DFT results

| Compound | Space group | Case | Functional | Remark | Result | measured |
|---|---|---|---|---|---|---|
| Ba4Cu3Ge20 clathrate | - | - | r2SCAN0 | - | lattice parameter a 10.653 Å | a = 10.676 Å (diffraction) |
| NaCl-type lanthanum monophosphide | - | - | rev-vdW-DF2 | - | lattice parameter a 6.021 Å | a = 6.01 Å (rock-salt) |
| K2CuGa3Se6 | C2/c | - | revPBE+D3 | - | atomic volume 25.7 Å3/atom | volume = 26.18 Å³/atom (293 K, diffraction) |
| yttrium iron garnet (Y3Fe5O12) | - | - | DFT (r2SCAN) | - | E_form -2.55 eV per atom | formation enthalpy = -4980 kJ/mol (cubic garnet, powder, 298 K, oxide melt drop solution calorimetry) |
| Au3 Tm1 | Pmmn | - | r2SCANh | - | lattice parameter a 4.947 Å; unit-cell edge length b 6.129 Å; unit-cell parameter c 5.040 Å | a = 5.068, b = 6.03, c = 4.93 Å (diffraction, on the paper's own axes) |
| C49 zirconium disilicide | - | - | revPBE | - | atomic volume 17.0 Å3/atom | volume = 16.79 Å³/atom (diffraction) |
| beryl (Be3Al2Si6O18) | - | - | optB86b-vdW | - | computed smallest direct gap 5.26 eV | band gap = 8.9 eV (single crystal, 300 K, estimate from VUV reflection and luminescence excitation spectra) |
| zinc-blende GaSb | F-43m | - | optB88-vdW | - | rigidity modulus μ of the isotropic aggregate 28.4 GPa; isotropic Young's modulus 70.4 GPa; isotropic transverse contraction ratio 0.239; C11 71.4 GPa; C12 31.8 GPa; C13 31.8 GPa | shear modulus = 35.4 GPa (zincblende, isotropic polycrystal average), Young's modulus = 85 GPa (polycrystal, 298 K), Poisson's ratio = 0.31 (zincblende), C11 = 88.4 GPa (cubic, single crystal), C12 = 40.3 GPa (at 298 K, from ultrasonic wave velocities) |
| ZnTe | F-43m | - | BEEF-vdW | without LO-TO splitting | maximum zone-center phonon frequency (no LO-TO splitting) 162 cm^-1 | highest zone-centre phonon = 177 cm⁻¹ (zinc blende, single crystal, 300 K, off-resonance Raman) |
| h-lutetium manganite | P6_3cm | - | HSE06+D3 | - | magnetic moment per atom 0.27 μB per atom | - |
| perovskite YbFO | - | - | B3LYP | - | atomic volume 11.3 Å3/atom | volume = 11.01 Å³/atom (diffraction) |
| Li2 Mo1 O6 Te1 | P2_1/c | with r2SCAN cell and atomic positions | CAM-B3LYP | - | computed band-gap energy 7.30 eV | - |
| livingstonite (HgSb4S8) | - | based on the r²SCAN-rVV10 crystal structure | B3LYP | it relaxed far from the starting structure | computed band-gap energy 2.18 eV | band gap = 1.68 eV |
| layered perovskite Sr2RuO4 | I4/mmm | - | vdW-DF-cx | - | spin moment at the Ru site 0.17 μB | - |
| Lu1 Ni1 | Pnma | - | r2SCAN+D4 | - | atomic volume 18.3 Å3/atom | - |
| chalcopyrite copper iron disulfide | - | - | DFT (LDA) | - | E_form -0.36 eV per atom | formation enthalpy = -194.9 kJ/mol (chalcopyrite, 298.15 K) |
| cubic ferrosoferric oxide | - | - | PBE+D3 | D3 may have made this false | C33 238 GPa; C44 59.9 GPa; C66 59.9 GPa | C44 = 97 GPa (spinel, 298 K) |
| YbAs | Fm-3m | - | BLYP | - | bulk modulus K 51 GPa | bulk modulus = 85 GPa (295 K, synchrotron powder X-ray diffraction under pressure) |
| O21 Se6 Sr4 V2 | Fdd2 | with r2SCAN cell and atomic positions | CAM-B3LYP | - | computed smallest direct gap 7.30 eV | band gap = 2.66 eV (powder, UV-vis diffuse reflectance) |
| hexavanadium tridecaoxide (V6O13) | C2/m | - | r2SCAN0 | - | atomic volume 11.2 Å3/atom | volume = 11.49 Å³/atom (diffraction) |
| zinc disulfide (ZnS2) | Pa-3 | - | hybrid DFT (HSE06) | - | atomic volume 17.7 Å3/atom | - |
| As2 In2 Sr1 | P6_3/mmc | - | MS2 | - | atomic volume 28.2 Å3/atom | - |
| rock-salt barium monoselenide | Fm-3m | - | r2SCAN+rVV10 | - | static dielectric constant ε_0 11.8 | static permittivity = 10.7 |
| SrO2 | I4/mmm | - | B3LYP | - | computed band-gap energy 5.11 eV | - |